Simulation summary

At the PBE level, NbMoS3Se (space group P3m1) (+1% uniaxial strain along [1-100], other dimensions held) shows a density of states within about 0.2 eV of the Fermi level of 0.450 states/eV per atom. Experimentally, CrN (Fm-3m) has an ordered moment of 2.4 μB (for Cr, in the orthorhombic phase below the Néel point, by neutron diffraction). According to PBE, B1 CrN (remark: not the ground state) has a density of states within about 0.2 eV of the Fermi level of 1.010 states/eV per atom, a mean Fermi velocity of 2.225 10⁵ m/s, a spin polarisation near the Fermi level of 75.74 % and a largest spin moment on one atom of 2.598 μB. At the r²SCAN level, PtNiAl3 (space group P3m1) ((0001)-plane biaxial strain: +3%) shows a density of states within about 0.2 eV of the Fermi level of 0.211 states/eV per atom. According to PBEsol, Sn2GeSi (space group Pmm2) ((001)-plane biaxial strain: +1.5%) (remark: doubtful) has a density of states within about 0.2 eV of the Fermi level of 0.068 states/eV per atom. At the LDA level, InBP2 (space group R3m) ((0001)-plane biaxial strain: -2%) shows a density of states within about 0.2 eV of the Fermi level of 0.192 states/eV per atom, a mean Fermi velocity of 4.573 10⁵ m/s, an energy relative to the unstrained cell of 6.062 meV/atom and a mean in-plane stress, positive in tension of -2.500 GPa. According to PBEsol, Cd3SiO (space group Pm-3m) (remark: doubtful) has a density of states within about 0.2 eV of the Fermi level of 0.397 states/eV per atom. According to PBEsol, a sheet of InAsS4 (+2% biaxial strain in its plane) (remark: doubtful: the average over energy may be far from the value at the Fermi level itself, and can even change the other way) has a density of states within about 0.2 eV of the Fermi level of 0.425 states/eV per atom. At the PBEsol+SOC level, IrMnSb (space group F-43m) (at the lattice parameters of NiMnSb) shows a density of states within about 0.2 eV of the Fermi level of 0.320 states/eV per atom, a mean Fermi velocity of 5.304 10⁵ m/s and a largest spin moment on one atom of 2.990 μB. According to PBE+SOC, an atomically thin sheet of NaGaSSe has a density of states within about 0.2 eV of the Fermi level of 1.380 states/eV per atom. At the TPSS level, Co4PtGe (space group P-6m2) shows a density of states within about 0.2 eV of the Fermi level of 1.156 states/eV per atom, a spin polarisation near the Fermi level of -57.31 % and a largest spin moment on one atom of 1.721 μB. According to LAK, FeS (space group P4/nmm) (external pressure of 2 GPa) (remark: doubtful) has a density of states within about 0.2 eV of the Fermi level of 0.455 states/eV per atom and a mean Fermi velocity of 3.682 10⁵ m/s. At the WC level, A15 Mo3Si shows a density of states within about 0.2 eV of the Fermi level of 0.485 states/eV per atom. According to PBE, MoAu7 (space group Im-3m) has a density of states within about 0.2 eV of the Fermi level of 0.441 states/eV per atom, a spin polarisation near the Fermi level of 27.07 % and a largest spin moment on one atom of 2.549 μB. At the LDA level, Ni4GeSi3 (space group Pm) (+2.4% biaxial strain in the (010) plane) shows a density of states within about 0.2 eV of the Fermi level of 0.326 states/eV per atom. According to PBE, MoRu (space group P4/mmm) (at the lattice parameters of NbRu) has a density of states within about 0.2 eV of the Fermi level of 1.684 states/eV per atom and a mean Fermi velocity of 3.815 10⁵ m/s. According to PBEsol, MoNi (space group P4/mmm) ((001)-plane biaxial strain: +1.6%) has a density of states within about 0.2 eV of the Fermi level of 1.015 states/eV per atom, a mean Fermi velocity of 3.979 10⁵ m/s, an energy relative to the unstrained cell of 5.782 meV/atom and a mean in-plane stress, positive in tension of 5.134 GPa.